CH2ClI (space group Pna21) / rVV10 (remark: without LO-TO splitting) / ω_max(Γ): 3121 cm^-1
LuPt5 (space group P6/mmm) / PET-OMat-S (machine-learned potential) / lowest q = 0 optical phonon frequency ν_opt (minus sign if imaginary): -33.37 cm^-1
LiPt2Ta (space group P4/mmm) / DFT (LDA) / cell volume per atom: 13.9 Å3/atom
AuNiSn2 (space group P21/m) / DFT-PBEsol / E_f: -0.18 eV/atom
Au2Pb3 (space group P63/mmc), (0001) plane strained biaxially by +1% / DFT-r2SCAN / density of electronic states g(E) within roughly 0.2 eV on either side of the Fermi level: 0.491 states/eV per atom / energy relative to the unstrained structure: 0.715 meV per atom / average in-plane normal stress (+ tensile, − compressive): 0.355 GPa
Ba6Bi3O2 (space group I4/mmm) / MACE-MPA-0 (machine-learned potential) / cell volume per atom: 38.9 Å3/atom
SnH2F2 (space group C2/c) / r2SCAN+rVV10 / computed band gap: 5.60 eV
MnPt (space group P4/mmm), (100) plane strained biaxially by +2% / DFT-HSE06 / computed band gap: 0.00 eV; vs experiment: unstrained MnPt (P4/mmm): band gap 0 eV (metallic, no gap)